crystal, symmetry, theory, remark, highest Γ-point phonon frequency [cm⁻¹], lab value
Nd2NiCoO6, P21/c, r2SCAN, without LO-TO splitting, 574, -
Y2ZrO5, Pnma, r2SCAN, without LO-TO splitting, 660, -
ZrMo2O8 (zirconium molybdate), C2/m, r²SCAN+rVV10, without LO-TO splitting, 992, -
CaTeO4 (calcium tellurate), Pbcn, r2SCAN, without LO-TO splitting, 804, -
beta-lead orthovanadate, -, HSE06, without LO-TO splitting, 889, -
LaBO3, Pnma, HSE06, without LO-TO splitting, 1407, -
α-lanthanum sulfide, -, r²SCAN+rVV10, without LO-TO splitting, 312, -
Sr2Al2O5, Ima2, r2SCAN, without LO-TO splitting, 880, -
alumotantite (aluminum tantalate), -, r2SCAN, without LO-TO splitting, 869, -
orthorhombic perovskite LaTmO3, -, r2SCAN, without LO-TO splitting, 633, -
LiY(SeO4)2, I-4, PBE0, without LO-TO splitting, 887, -
Ca5Ga6O14, Cmc21, r2SCAN, without LO-TO splitting, 786, -
SrCaLaBiO6, Pc, r2SCAN, without LO-TO splitting, 608, -
CoAl2O4, Fd-3m, r²SCAN+U, without LO-TO splitting, 785, "highest zone-centre phonon = 755 cm⁻¹ (single crystal, Raman)"
SrAl2O4, P21, r2SCAN, without LO-TO splitting, 898, -
SrNi4O8, R-3m, r²SCAN+U, without LO-TO splitting, 653, -